First-principles data

BeZnSeTe (P3m1) | optB86b-vdW+U | volume 22.6 Å³/atom
MoP (P-6m2), +4.5% biaxial strain in the (10-10) plane | vdW-DF | volume 16.1 Å³/atom [experimental value: unstrained MoP (P-6m2): volume = 14.35 Å³/atom (diffraction)]
zinc-blende boron phosphide (F-43m), +1% [111] uniaxial strain | PET-OMAD-S (machine-learned potential) | mean lattice thermal conductivity at 300 K 439.3 W/(m K) | lattice thermal conductivity across the c axis at 300 K 439.3 W/(m K) | lattice thermal conductivity along the c axis at 300 K 439.4 W/(m K) | mean lattice thermal conductivity at 300 K with a single isotope of each element 486.3 W/(m K) [experimental value: unstrained BP (F-43m): thermal conductivity = 350 W/(m K) (300 K), thermal conductivity = 490 W/(m K)]
alpha-copper gallium oxide, (0001) plane strained biaxially by -1% | LDA | computed smallest direct gap 1.986 eV [experimental value: unstrained CuGaO2 (Pna21): band gap = 1.47 eV (powder, diffuse reflectance absorption edge)]